Computed values

V<sub>2</sub>ZrHfSe<sub>2</sub>Te<sub>6</sub> in Pm was studied in rev-vdW-DF2, where its net magnetic moment μ equals 0.2 μB/atom. Ga2AlP3 in Cm (+2% biaxial strain in the (010) plane, other dimensions held) was studied in PBEsol+D3(BJ), where its electron band mass equals 0.28 m0. Within DFT-HSE06, Bi<sub>2</sub>KRbCs<sub>4</sub> in P-62m is found to have a ΔE<sub>f</sub> of -0.4 eV per atom. Zn<sub>3</sub>Cu<sub>2</sub>MgO<sub>6</sub> in P31m was studied in DFT-PBEsol, where its electronic DOS in a window of about ±0.4 eV centered on the Fermi energy equals 0.532 states/eV per atom, its near-E<sub>F</sub> spin polarization equals -46.55 %, its Voigt–Reuss–Hill shear modulus equals 27.54 GPa, its Hill-averaged Young's modulus equals 77.55 GPa, its elastic stiffness constant C<sub>11</sub> equals 177.8 GPa and its elastic stiffness constant C<sub>12</sub> equals 121.1 GPa. Within HSE12s, K<sub>2</sub>H<sub>4</sub>CoS<sub>2</sub>O<sub>10</sub> in P-1 is found to have a net magnetic moment μ of 0.2 μB/atom. Within DFT-PBEsol, Au<sub>4</sub>Rh<sub>4</sub>Zr in I4/mmm is found to have a mean atomic volume of 16 Å^3/atom. CdMgS<sub>2</sub> in P-4m2 (fixed MgCdSe<sub>2</sub> cell) was studied in PBEsol+D3(BJ), where its compression modulus equals 33 GPa. Ga<sub>5</sub>Cd<sub>3</sub>Mg in Fmm2 (under +2.4% shear between [100] and [001]) was studied in DFT-r2SCAN, where its electronic DOS in a window of about ±0.2 eV centered on the Fermi energy equals 0.346 states/eV per atom, its strain energy per atom equals 0.331 meV/atom and its shearing stress (τ) equals 0.281 GPa. Within WC, FeAl in R-3m (remark: not the ground state) is found to have a net magnetic moment μ of 1.0 μB/atom. Within DD-r2SCANH, C<sub>17</sub>H<sub>10</sub>FN<sub>3</sub>O<sub>2</sub> in P-1 (pressure: 1.5 GPa) is found to have a theoretical band gap of 4.0 eV. Within SevenNet-0 (machine-learned potential), InAlPAs in P3m1 is found to have a Voigt–Reuss–Hill shear modulus of 26.40 GPa, a Hill-averaged Young's modulus of 69.80 GPa, an elastic stiffness constant C<sub>11</sub> of 101.1 GPa, an elastic stiffness constant C<sub>12</sub> of 50.45 GPa, an elastic stiffness constant C<sub>13</sub> of 42.76 GPa and an elastic stiffness constant C<sub>33</sub> of 113.6 GPa. Pt<sub>3</sub>CoSr<sub>2</sub>Si<sub>4</sub> in P-4m2 was studied in AM05, where its electronic DOS in a window of about ±0.2 eV centered on the Fermi energy equals 0.485 states/eV per atom, its near-E<sub>F</sub> spin polarization equals 3.04 % and its largest atomic spin magnetic moment equals 0.715 μ_B. Within DFT-r2SCAN, TlBa<sub>2</sub>SbO<sub>6</sub> in P4/mmm is found to have a mean atomic volume of 15 Å^3/atom. wurtzite InAs ((10-10) plane strained biaxially by +1.6%) was studied in DFT-HSE06, where its theoretical min. direct gap equals 0.258 eV. When InAs (wurtzite, P63mc) is measured, the band gap is 0.48 eV (nanostructure, 10 K, polarized photocurrent spectroscopy). Au3InSbBi in P21/m was studied in DFT-HSE06 (remark: doubtful: it includes the strain energy of another functional's geometry), where its ΔE<sub>f</sub> equals -0.1 eV per atom. Within PET-MAD-S 1.6 (machine-learned potential), InAl<sub>2</sub>GaAs<sub>2</sub>Bi<sub>2</sub> in Cm (remark: without LO-TO splitting) is found to have an ω<sub>max</sub>(Γ) of 323 cm-1.